Computed values

Task: estimate the GGA-PBE result for the (11-20) surface of delafossite PdCoO2 in R-3m (8.6 Å film).
Answer: γ_surf 1.48 J m⁻²

Experimentally, InN (P63mc) has an electron affinity of 5.8 eV (approximate value).
Q: What does GGA-PBEsol give for the cubic InN(1 1 0) surface (3.5 Å film)?
A: The E_vac − E_CBM is 4.34 eV.

Task: estimate the SevenNet-l3i5 (machine-learned potential) result for the NiLa₂Si₃(11-20) surface in #187 (8.1 Å film).
Answer: γ_surf 0.93 J m⁻²

Task: estimate the GGA-PBE result for the wurtzite GaP(10-10) surface in #186 (10.1 Å film).
Answer: mean nearest-neighbour (NN) spacing 2.338 Å, slab thickness d between the centres of the outermost atoms 8.287 Å and shortest interatomic distance d_min 2.271 Å

Q: What does SevenNet-l3i5 (machine-learned potential) give for LaBO₃ in #62?
A: The ΔHf is -3.11 eV per atom.

Q: What does GGA-PBE give for the MnCrTe₂(11-20) surface in #164 (8.4 Å film)?
A: The theoretical VBM–CBM gap is 0.00 eV.

Task: estimate the GGA-PBE result for the (001) surface of CoNiGeSi in P21 (13.6 Å film).
Answer: electronic DOS in a window of about ±0.2 eV centered on the Fermi energy 0.475 states/eV per atom

Task: estimate the MACE-MPA-0 (machine-learned potential) result for the hexagonal La₂O₃(11-20) surface (9.8 Å film).
Answer: γ_surf 1.01 J m⁻²

Q: What does r2SCAN+rVV10 give for manganese replacing silicon (site 4 of 6) in Si₆Ge₅Sn in #156 (1 in 18) (remark: doubtful: it includes the strain energy of another functional's geometry)?
A: The substitution energy is 1.21 eV.

Task: estimate the GGA-PBEsol result for iron replacing cobalt in In₉Co₂K in #191 (1 in 4) (remark: doubtful).
Answer: substitution energy 0.58 eV

Q: What does HSE06 hybrid DFT give for lead replacing indium (next to 1 In and 3 Te) in ordered InTe₀.₅Se₀.₅ in #186 (1 in 16)?
A: The theoretical E_LUMO − E_HOMO is 0.000 eV.

Q: What does DFT-LDA give for SnZrBa₂O₆ in #123?
A: The unit-cell parameter a is 5.825 Å and the lattice parameter c is 4.149 Å.

Task: estimate the SCAN result for YNbO4 in P2/c.
Answer: electron band mass 2.03 m_e

Task: estimate the PET-MAD-S 1.6 (machine-learned potential) result for phosphorus replacing carbon in Zr₂HfCN₂ in #164 (1 in 4).
Answer: substitution energy 1.17 eV

Task: estimate the GGA-PBEsol result for a (110) film of ScVSi4 (about 8 Å thick (on the ordered crystal's own axes), with Y for the outermost Sc) (remark: doubtful: the cells may differ in a second way, such as a distortion that only some of them made, so their differences needn't come from the stated change).
Answer: electronic DOS in a window of about ±0.2 eV centered on the Fermi energy 0.728 states/eV per atom, spin polarization near the Fermi level 1.30 % and largest single-site spin moment (m_max) 0.351 μB

Q: What does WC give for the (100) surface of TaNbN2 in Imm2 (8.9 Å film)?
A: The electronic DOS in a window of about ±0.2 eV centered on the Fermi energy is 0.496 states/eV per atom.

Task: estimate the r2SCAN meta-GGA result for a neutral As vacancy in a sheet of GeAsSe (24-atom cell) (remark: doubtful).
Answer: work function Φ 4.74 eV

As measured, HfO2 (phase not stated) has an electron affinity of 2.7 eV.
Task: estimate the GGA-PBE result for the baddeleyite-type HfO₂(0 1 0) surface (10.3 Å film).
Answer: E_vac − E_CBM 1.66 eV

Experimentally, NbN (phase not stated) has a work function of 3.92 eV.
Q: What does r2SCAN meta-GGA give for the (110) surface of zinc-blende NbN in F-43m (10.1 Å film)?
A: The work function Φ is 4.21 eV.

Task: estimate the GGA-PBE result for Ga₂AlAs₃ in #119.
Answer: unit-cell parameter a 4.060 Å, lattice parameter c 17.20 Å, theoretical density 4.581 g/cm3, mean nearest-neighbour (NN) spacing 2.483 Å and average distance d_avg from Al to the 4 nearest atoms 2.480 Å

Q: What does PET-OMAD-S+D3(BJ) (machine-learned potential) give for Hf2ZrS4Te2 in C2/m?
A: The incompressibility is 40 GPa.

Task: estimate the r2SCAN+rVV10 result for the Au₂Sr(11-20) surface in #191 (9.6 Å film) (remark: doubtful: it includes the strain energy of another functional's geometry).
Answer: γ_surf 0.98 J m⁻²

Task: estimate the GGA-PBEsol result for the PdS₂(0 1 0) surface in #61 (11.2 Å film) (remark: doubtful).
Answer: electronic DOS in a window of about ±0.2 eV centered on the Fermi energy 0.222 states/eV per atom

Task: estimate the SCAN result for MoHfN₂ in #187.
Answer: electronic DOS in a window of about ±0.4 eV centered on the Fermi energy 0.502 states/eV per atom

Q: What does GGA-PBE give for the NiCoIrSi₆(1 0 0) surface in #44 (3.8 Å film)?
A: The electronic DOS in a window of about ±0.2 eV centered on the Fermi energy is 0.528 states/eV per atom.

Q: What does LAK give for Cd₃SSeTe in #44?
A: The theoretical VBM–CBM gap is 1.10 eV.

Task: estimate the RPBE result for the (001) surface of Ta2NbSi6 in C222 (13.1 Å film).
Answer: theoretical VBM–CBM gap 0.00 eV

As measured, KCl (Fm-3m) has a mean surface energy of 0.11 J/m² (298 K).
Task: estimate the BLYP result for the rock-salt KCl(1 1 0) surface in #225 (13.3 Å film) (remark: doubtful: it includes the strain energy of another functional's geometry).
Answer: γ_surf 0.21 J m⁻²

Task: estimate the GGA-PBEsol result for TaCrN₂ in #8 (remark: not the ground state).
Answer: shortest interatomic distance d_min 2.048 Å

In experiments on PbO (Pbcm), the volume is 19.22 Å³/atom (diffraction).
Task: estimate the PBE+D3(BJ) result for beta-PbO in Pbcm.
Answer: mean atomic volume 19.5 Å3/atom

Task: estimate the MACE-MPA-0 (machine-learned potential) result for ZrCdCSe in #156.
Answer: ΔHf 0.11 eV per atom

Task: estimate the GGA-PBE result for boron replacing carbon (site 2 of 5) in Ti₂NbHf₂C₅ in #160 (6.67% B).
Answer: electronic DOS in a window of about ±0.4 eV centered on the Fermi energy 0.242 states/eV per atom